CuZn, thin (110)-oriented layer, thickness ~8 Å, Ni replacing the outermost Cu atoms by DFT-PBEsol → electronic DOS in a window of about ±0.2 eV centered on the Fermi energy 0.501 states/eV per atom
anti-CdI2-type OTi2 (10-10) surface (space group P-3m1), 12.9 Å slab by DFT (LDA) → electronic DOS in a window of about ±0.2 eV centered on the Fermi energy 1.041 states/eV per atom
NiZn, thin (110)-oriented layer, approximately 8 Å thick by BLYP → electronic DOS in a window of about ±0.2 eV centered on the Fermi energy 0.497 states/eV per atom
O4TiV (100) surface (space group Cmmm), 9.7 Å slab by DFT-PBEsol → electronic DOS in a window of about ±0.2 eV centered on the Fermi energy 0.350 states/eV per atom, DOS spin polarization near EF 91.24 %, highest spin moment of any atom 0.726 μ_B
Ag2Ni3Sn2 (001) surface (space group C2/m), 15.2 Å slab by DFT-r2SCAN → electronic DOS in a window of about ±0.2 eV centered on the Fermi energy 0.637 states/eV per atom
PtSeTe (11-20) surface (space group P3m1), 9.8 Å slab by optB88-vdW → electronic DOS in a window of about ±0.2 eV centered on the Fermi energy 0.191 states/eV per atom
hexagonal NiSe (space group P63/mmc) by DFT-r2SCAN → electronic DOS in a window of about ±0.2 eV centered on the Fermi energy 0.637 states/eV per atom, average Fermi velocity 4.090 10⁵ m/s
ordered NiGe0.5Si0.5 (010) surface (space group Pmc21), 17.2 Å slab by RPBE → electronic DOS in a window of about ±0.2 eV centered on the Fermi energy 0.442 states/eV per atom
Co3Fe (space group Pm-3m), (111) surface, 6.0 Å film by LDA (VWN) → electronic DOS in a window of about ±0.2 eV centered on the Fermi energy 1.113 states/eV per atom, DOS spin polarization near EF -47.65 %, highest spin moment of any atom 2.624 μ_B
AgAu, thin (11-20)-oriented layer, roughly 9 Å in thickness, a {110} face of the cubic parent, outermost silver substituted with lithium by WC → electronic DOS in a window of about ±0.2 eV centered on the Fermi energy 0.327 states/eV per atom
Cl6Tl2W (110) surface (space group Fm-3m), 14.2 Å slab by DFT-PBE → electronic DOS in a window of about ±0.2 eV centered on the Fermi energy 1.261 states/eV per atom
ordered NbAs0.5P0.5 (space group Imm2) by DFT-r2SCAN → electronic DOS in a window of about ±0.2 eV centered on the Fermi energy 0.160 states/eV per atom, average Fermi velocity 3.286 10⁵ m/s
ordered Hf0.5Zr0.5N (010) surface (space group C2/m), 8.1 Å slab by revPBE → electronic DOS in a window of about ±0.2 eV centered on the Fermi energy 0.559 states/eV per atom
TiNiSi4 (space group R-3m) by DFT-PBEsol → electronic DOS in a window of about ±0.2 eV centered on the Fermi energy 0.342 states/eV per atom
Mn2NiAu (space group P4/mmm), (110) surface, 8.3 Å film by DFT-PBE → electronic DOS in a window of about ±0.2 eV centered on the Fermi energy 0.536 states/eV per atom, highest spin moment of any atom 3.933 μ_B
AgGaMnNi (110) surface (space group P4mm), 4.0 Å slab by DFT-PBE → electronic DOS in a window of about ±0.2 eV centered on the Fermi energy 0.863 states/eV per atom, DOS spin polarization near EF -38.61 %, highest spin moment of any atom 3.866 μ_B
L11 CuNi (11-20) surface, 3.7 Å slab by DFT-PBEsol → electronic DOS in a window of about ±0.2 eV centered on the Fermi energy 1.637 states/eV per atom
Ag2Sr, thin (110)-oriented layer, thickness ~8 Å, Li replacing the outermost Ag atoms by DFT-PBE (remark: doubtful) → electronic DOS in a window of about ±0.2 eV centered on the Fermi energy 0.570 states/eV per atom
AgAl (space group R-3m) by WC → electronic DOS in a window of about ±0.2 eV centered on the Fermi energy 0.314 states/eV per atom, average Fermi velocity 10.34 10⁵ m/s
SnCdSeTe (space group R3m) by DFT-PBEsol → electronic DOS in a window of about ±0.2 eV centered on the Fermi energy 0.208 states/eV per atom, average Fermi velocity 5.034 10⁵ m/s
FeNiSi2 (010) surface (space group Pmn21), 10.6 Å slab by DFT-PBEsol (remark: doubtful) → electronic DOS in a window of about ±0.2 eV centered on the Fermi energy 0.828 states/eV per atom
PdNi (space group P-6m2), (11-20) surface, 5.3 Å film by DFT-r2SCAN → electronic DOS in a window of about ±0.2 eV centered on the Fermi energy 1.020 states/eV per atom, DOS spin polarization near EF -70.66 %, highest spin moment of any atom 1.068 μ_B
FeNiB2 (space group Pmn21) by DFT-PBE (remark: doubtful) → electronic DOS in a window of about ±0.2 eV centered on the Fermi energy 0.381 states/eV per atom
FeNi (space group C2/m) by vdW-DF-C09 → electronic DOS in a window of about ±0.2 eV centered on the Fermi energy 0.863 states/eV per atom, average Fermi velocity 3.014 10⁵ m/s, DOS spin polarization near EF -54.29 %, highest spin moment of any atom 2.492 μ_B; vs expt.: FeNi (alloy, Fm-3m): ordered moment 2.6 μB (for Fe, neutron diffuse scattering)